We ran r2SCAN+rVV10 on a Se substitutional on C in trigonal Hf2TiCN2 (space group P3m1) (1 in 4) (remark: doubtful: it includes the strain energy of another functional's geometry) and found that its energy of substitution is 2.41 eV.

We ran SCAN on monoclinic PtPdNi2SiGe3 (space group Pm) and found that its density of states N(E) averaged over approximately EF ± 0.4 eV is 0.265 states/eV per atom.

When Ga substituting for In in Li2PdIn (space group F-43m) (1 in 8) is calculated with vdW-DF-C09, the density of states N(E) averaged over approximately EF ± 0.4 eV is 0.369 states/eV per atom.

We ran DFT-LDA on a neutral O vacancy in beta-PbO (32-atom cell, Pb-rich) (remark: doubtful: it includes the strain energy of another functional's geometry) and found that its E_form is 1.07 eV.

We ran HSE06@PBE on a nanosheet of trigonal WSSe (space group P-3m1) (3 layers) and found that its theoretical bandgap is 1.38 eV. Experimentally, WSSe (P3m1) has an optical gap of 1.84 eV (film, 1 layer, photoluminescence band centre).

When orthorhombic intermetallic Zn3Ag5 (space group Amm2) is calculated with GGA-PBEsol, the formation energy per atom is -0.05 eV atom⁻¹.

We ran DFT-LDA on the (11-20) surface plane of trigonal indium aluminum nitride InAl2N3 (space group P3m1) (8.1 Å film) and found that its ionisation energy is 5.37 eV.

We ran revPBE on a neutral B interstitial in CsRbB2C14 (space group Cm) (36-atom cell, from the pure elements) (remark: doubtful: it includes the strain energy of another functional's geometry) and found that its E_form is 5.60 eV.

When the (110) surface plane of tetragonal intermetallic FePt2Ni (space group P4/mmm) (5.8 Å film) is calculated with GGA-PBE, the density of states N(E) averaged over approximately EF ± 0.2 eV is 1.378 states/eV per atom, the spin polarization near the Fermi level is -51.46 % and the highest spin magnetic moment among all atomic sites is 3.198 μB.

When the (100) surface plane of monoclinic Mg5Se2Te3 (space group C2/m) (4.6 Å film) is calculated with r2SCAN meta-GGA, the electron affinity (EA) is 3.56 eV.

We ran PET-OMat-S (machine-learned potential) on orthorhombic intermetallic TiBe (space group Imma) and found that its volume per atom is 12.7 Å^3/atom.

We ran DFT-LDA on orthorhombic In2BrI (space group Amm2) and found that its formation energy per atom is -0.87 eV atom⁻¹.